Q: What does HSE06 hybrid DFT give for the Ag-Cu compound Ag$_{5}$Cu$_{3}$ (space group I4mm)?
A: The lowest zone-center optical phonon frequency (negative if imaginary) is 83.04 cm^-1.

Q: What does DFT (PBEsol) give for the Li-Pt-Al compound Li$_{2}$PtAl (space group F$\bar{4}$3m)?
A: The electronic density of states near the Fermi level (within about 0.2 eV) is 0.338 states/eV per atom, the mean Fermi velocity ⟨v$_{F}$⟩ is 8.659 10⁵ m/s, the polycrystalline shear modulus in the Voigt-Reuss-Hill approximation is 41.08 GPa, the E$_{VRH}$ is 107.2 GPa, the elastic stiffness coefficient c$_{11}$ is 118.5 GPa and the elastic stiffness coefficient c$_{12}$ is 78.42 GPa.

Q: What does r2SCAN meta-GGA give for spinel TiS$_{2}$ (under biaxial strain of +2% in the (110) plane, other dimensions fixed)?
A: The mean distance to the closest neighbouring atom is 2.440 Å, the minimum distance from Ti to its nearest neighbors is 2.435 Å and the maximum first-shell bond length around titanium is 2.448 Å.

Q: What does DFT (PBEsol) give for CoPtAg2Al4 (space group P4mm)?
A: The heat of formation is -0.42 eV per atom.

Task: estimate the M11-L result for TiBaAs$_{2}$O$_{8}$ (space group P$\bar{3}$) (under biaxial strain of +4.5% in the (0001) plane, other dimensions fixed).
Answer: calculated min. direct gap 2.835 eV

Task: estimate the HSE06 hybrid DFT result for Pb$_{2}$GeS$_{3}$ (space group Amm2).
Answer: calculated band gap 1.44 eV

Task: estimate the mBEEF result for C$_{10}$H$_{8}$ClNO$_{2}$S (space group P$\bar{1}$) (remark: doubtful).
Answer: m$_{h}$* (harmonic average over directions) 6.542 m_e

Q: What does MS0 give for Ga3BNAs3 (space group Cm)?
A: The electronic density of states near the Fermi level (within about 0.2 eV) is 0.060 states/eV per atom.

Task: estimate the DFT (PBEsol) result for SrAsP (space group Pna2$_{1}$) (remark: doubtful: two programs disagree under PBEsol).
Answer: m$_{e}$* 0.92 m_e

Q: What does TM give for RuCo2NiRh2Al6 (space group Pmm2) (remark: doubtful: it includes the strain energy of another functional's geometry)?
A: The heat of formation is -0.78 eV per atom.

Task: estimate the HSE06 hybrid DFT result for SnPb$_{4}$S$_{4}$Te (space group I4mm).
Answer: calculated band gap 0.88 eV

Task: estimate the r2SCAN meta-GGA result for La2Ni4CuSi3 (space group P-4m2) (-1.5% biaxial strain in the (110) plane).
Answer: electronic density of states near the Fermi level (within about 0.2 eV) 0.625 states/eV per atom, strain energy per atom 2.102 meV/atom and average in-plane normal stress (+ tensile, − compressive) -1.671 GPa

Task: estimate the DFT (PBEsol) result for ordered Hf$_{0.5}$Zr$_{0.5}$V$_{3}$Ge$_{2}$ (space group Amm2).
Answer: lowest zone-center optical phonon frequency (negative if imaginary) -52.33 cm^-1

Q: What does r2SCAN meta-GGA give for Ti$_{3}$MoN$_{4}$ (titanium molybdenum nitride) (space group R$\bar{3}$m) (under biaxial strain of +2% in the (0001) plane)?
A: The cell length a is 3.055 Å, the c lattice constant is 29.32 Å, the D$_{calc}$ is 6.216 g/cc, the mean distance to the closest neighbouring atom is 2.132 Å, the minimum distance from Ti to its nearest neighbors is 2.115 Å and the maximum first-shell bond length around titanium is 2.145 Å.

Task: estimate the SevenNet-l3i5 (machine-learned potential) result for Cu$_{2}$AgAsSe$_{4}$ (space group I$\bar{4}$2m) (remark: without LO-TO splitting).
Answer: maximum zone-center phonon frequency (no LO-TO splitting) 203 cm^-1

Q: What does r2SCAN meta-GGA give for CaFe2O4-type V$_{2}$CaO$_{4}$?
A: The atomic volume is 10.5 Å^3/atom.
When it is measured, the volume is 10.54 Å³/atom (diffraction).

Q: What does HSE06 hybrid DFT give for the Fe-Pd-Au compound FePd$_{4}$Au (space group Pmmm) (spin spiral, turn angle 90°)?
A: The magnetization M is 0.00 μB/atom.

Task: estimate the r2SCAN meta-GGA result for Pt$_{4}$Zr$_{2}$HfGe$_{2}$Si$_{2}$ (space group Immm).
Answer: bulk modulus 190 GPa

Task: estimate the DFT (PBEsol) result for InGa$_{6}$N$_{7}$ (indium gallium nitride) (space group R3m).
Answer: calculated min. direct gap 0.698 eV

Task: estimate the rev-vdW-DF2 result for ZnSnSSe (space group P63mc).
Answer: atomic volume 26.7 Å^3/atom

Q: What does MACE-MPA-0 (machine-learned potential) give for NaLaZr2O6 (space group C2/c) (remark: without LO-TO splitting)?
A: The maximum zone-center phonon frequency (no LO-TO splitting) is 735 cm^-1.

Q: What does r2SCAN meta-GGA give for Hf2NbWC4 (space group C2/m)?
A: The heat of formation is -0.77 eV per atom.

Task: estimate the optB86b-vdW result for ordered HfS$_{1.5}$Se$_{0.5}$ (space group Cm) (remark: doubtful: it includes the strain energy of another functional's geometry).
Answer: heat of formation -1.20 eV per atom

Task: estimate the DFT (PBEsol) result for SrZn$_{2}$O$_{3}$ (strontium zinc oxide) (space group Immm).
Answer: atomic volume 12.2 Å^3/atom